First-principles data

r²SCAN0 run on L12 NbRh3 finished: compression modulus = 304 GPa
revPBE+D3 run on YAG (Al5O12Y3) finished: static εr = 11.7 [observed: static permittivity = 10.6 (garnet, single crystal, microwave frequency)]
HSE06+D3 run on Eu2O12W3 (C2/c, No. 15) (remark: D3 may have made this false) finished: heat of formation = -2.46 eV per atom
BLYP run on orthorhombic SeSn (Pnma, No. 62) (remark: it relaxed far from the starting structure) finished: volume per atom = 36.3 Å³ per atom [observed: SeSn (Fm-3m): volume = 27.27 Å³/atom (diffraction)]
DFT (PBEsol) run on rhombohedral Br3CsGe finished: length of lattice vector a = 7.767 Å, cell parameter along the c axis = 9.661 Å [observed: a = 7.905, c = 9.976 Å (powder X-ray diffraction)]
DFT (PBE) run on senarmontite (O3Sb2) finished: volume per atom = 19.4 Å³ per atom [observed: volume = 17.17 Å³/atom (diffraction)]
r²SCAN+rVV10 run on YMnO3 (P63cm) finished: magnetic moment per atom = 0.27 μ_B/atom [observed: YMnO3 (hexagonal, P63cm): saturation moment per atom = 0.04 μB (in a saturating field, average per Mn over oxygen-deficient strained film on Al2O3 with coexisting ferromagnetic and antiferromagnetic regions, SQUID magnetometry)]
MS2 run on wurtzite ZnS (P63mc) finished: C33 = 152 GPa, C44 = 29.1 GPa, C66 = 33.8 GPa [observed: C33 = 140.8 GPa, C44 = 28.6 GPa, C66 = 32.4 GPa]
r²SCAN+rVV10 run on B1 LaS finished: zone-center transverse-optic mode frequency ωTO = 264 cm^-1
r²SCAN0 run on hexagonal O10P4 (R3c, No. 161) finished: volume per atom = 17.0 Å³ per atom [observed: volume = 14.48 Å³/atom (diffraction)]
r2SCAN meta-GGA run on B6P (R-3m) finished: vL = 13.5 km/s, S-wave velocity VS = 8.83 km/s, θD = 1400 K [observed: Debye temperature = 1160 K (boron carbide type, from elastic constants, sound velocities)]
DFT (PBE) run on C15 Cu2Mg finished: length of lattice vector a = 7.055 Å [observed: a = 7.048 Å (C15)]